DFT results

RuAl2 (space group Fddd), Ag substituting for Ru, 1 in 8 | DFT-r2SCAN | energy of substitution 3.53 eV
orthorhombic SnSi13 (space group Imm2), Ga substituting for Si (site 1 of 7), 1-in-26 replacement | DFT-r2SCAN | lattice parameter along the a axis 3.887 Å | lattice parameter b 27.42 Å | unit-cell parameter c 5.549 Å | mean dopant-site bond length (CN = 4) 2.406 Å | change in cell volume per atom 0.444 %
TaPt3 (space group Pmmn) | DFT-r2SCAN | atomic volume 15.6 Å3/atom; vs experiment: volume = 15.39 Å³/atom (diffraction)
stannite CZGS, Ga substituting for Ge, 1-in-5 replacement | DFT-r2SCAN | energy of substitution -0.95 eV
Sr3HfV2O9 (space group P-3m1) | BLYP | average DOS within approximately ±0.4 eV of the Fermi level 0.245 states/eV per atom | spin polarisation in the vicinity of the Fermi level 66.33 % | maximum spin magnetic moment on a single atom 0.933 μB
rhombohedral YAgSSe (space group R-3m) | PET-MAD-S 1.6 (machine-learned potential) | minimum optical phonon frequency ω_min at the Γ point (imaginary modes negative) 49.10 cm⁻¹
tetragonal Pt5Ni4Cu (space group P4/mmm) | AM05 | average DOS within approximately ±0.4 eV of the Fermi level 1.624 states/eV per atom | maximum spin magnetic moment on a single atom 0.000 μB
trigonal ThCu2P2 (space group P-3m1) | HSE12s | calculated direct gap E_g,dir 1.057 eV
triclinic Ta4Pd (space group P-1) | EAM (force field) | K_0 176 GPa
monoclinic Sr2Pd2Zn3 (space group C2/m) | DFT-r2SCAN | average DOS within approximately ±0.2 eV of the Fermi level 0.405 states/eV per atom
tetragonal zinc silicate (Zn2SiO4) (space group I-42d), B substituting for Zn, 1-in-12 replacement | DFT-HSE06 | calculated largest eigenvalue gap in the neighborhood of the Fermi level 4.348 eV | calculated gap between the highest occupied and lowest unoccupied levels 0.000 eV; vs experiment: undoped Zn2SiO4 (willemite, R-3): band gap = 5.4 eV
Si (space group Ia-3), Cr substituting for Si, 1 in 64 | r²SCAN+rVV10 | energy of substitution 1.49 eV
monoclinic ScNiF5 (space group C2/c), neutral F monovacancy (3-fold site), 28 atoms per supercell | r²SCAN+rVV10 (remark: not the ground state) | cell spin magnetic moment 7 μB | maximum spin magnetic moment on a single atom 1.766 μB
Cu2ZnGa2Se4S (space group Cm) | DFT-r2SCAN | average distance between S and its 4 nearest neighbours 2.312 Å | average distance between Se and its 4 nearest neighbours 2.428 Å
monoclinic ordered CaAlSi0.5Ge0.5O4F (space group C2) | DFT-r2SCAN | directionally averaged hole effective mass (harmonic mean) 2.514 m0 | Voigt–Reuss–Hill shear modulus 73.15 GPa | isotropic Young's modulus in the Voigt–Reuss–Hill (VRH) scheme 185.2 GPa | excess enthalpy over a mechanical mixture of C2/c CaAlSiO4F and C2/c CaAlGeO4F 3.647 meV per atom | Poisson's ratio (Voigt–Reuss–Hill average) 0.266 | longitudinal sound speed in the polycrystalline material 7.817 km/s
FePt4 (space group I4/m), (100) surface, 6.1 Å film | DFT-PBEsol | surface energy σ 2.55 J m⁻²
tetragonal La2Ni2Ga (100) surface (space group P4/mbm), film 3.6 angstroms in thickness | DFT-PBEsol | WF 2.44 eV
rhombohedral Sc2GeTe (space group R3m) | DFT-PBEsol | Debye temperature from elastic constants 301.7 K
D019 Ti3In, Cd substituting for Ti, 1-in-18 replacement | r²SCAN+SOC | average DOS within approximately ±0.4 eV of the Fermi level 1.124 states/eV per atom
Sc4BBrCl4 (space group C2/m) | HSEsol | calculated electronic band gap 0.00 eV
cubic YScPd2 (space group Fm-3m), neutral Pd-on-Y antisite defect, 32 atoms per supercell | DFT (LDA) | average DOS within approximately ±0.4 eV of the Fermi level 0.631 states/eV per atom
tetragonal Cs2AgPbCl6 (space group I4/m), neutral Ag-on-Cl antisite defect, vs. pure elements, 40 atoms/cell | DFT-r2SCAN (remark: doubtful) | defect formation energy 1.37 eV
monoclinic Hf10VSnSb4 (space group C2), Bi substituting for Sb, 1-in-8 replacement | DFT-r2SCAN | average DOS within approximately ±0.4 eV of the Fermi level 0.726 states/eV per atom
rock-salt HfN (space group Fm-3m) | LAK | average DOS within approximately ±0.4 eV of the Fermi level 0.291 states/eV per atom